DFT results

TaRhNi4 (space group F-43m), +1% biaxial strain in the (111) plane by DFT (r2SCAN) → average DOS within approximately ±0.2 eV of the Fermi level 1.041 states/eV per atom, E_strained − E_unstrained 3.332 meV/atom, average in-plane normal stress (+ tensile, − compressive) 4.331 GPa
Ca5Cd4Al (space group P4/mmm) by M06-SX (remark: doubtful) → average DOS within approximately ±0.2 eV of the Fermi level 0.378 states/eV per atom
Na2La2SbCl5 (space group I4/mmm), at 1 GPa by vdW-DF-C09 → mean atomic volume 31.3 A^3/atom
Mg2Sn5ZnO8 (space group P4mm, No. 99) by DFT-LDA (remark: doubtful: it includes the strain energy of another functional's geometry) → formation energy -1.83 eV atom⁻¹
ordered Sn0.375Ge0.25Si0.375 (space group P3m1, No. 156), at 3 GPa by DFT (PBEsol) → calculated band gap 0.00 eV
V3B4 (space group Immm, No. 71) by MACE-MPA-0 (machine-learned potential) → mean atomic volume 8.6 A^3/atom; vs measured: volume 8.62 Å³/atom (295 K, diffraction)
Ag3PS4 (space group Pmn21, No. 31), -2.4% uniaxial strain along [010] by DFT (PBEsol) (remark: doubtful) → directionally averaged hole effective mass (harmonic mean) 0.750 m₀
Ta3Co5 (space group Cmmm, No. 65), at 8 GPa by SG4 → calculated band gap 0.00 eV